WNi2Al in Fm-3m | PBE | ΔHf -0.15 eV atom⁻¹
Cu2NiSn in Pm, +0.5% uniaxial strain along [100] | MACE-MPA-0 (machine-learned potential) | energy relative to the unstrained structure 0.120 meV per atom | uniaxial normal stress (compression negative) 0.554 GPa
HfTaN2 in P-3m1 | PBEsol | mean atomic volume 11.2 A^3/atom
C15 MgZn2 | PET-OMat-S (machine-learned potential) | mean atomic volume 16.7 A^3/atom; vs experiment: MgZn2 (P63/mmc): volume 16.23 Å³/atom (diffraction)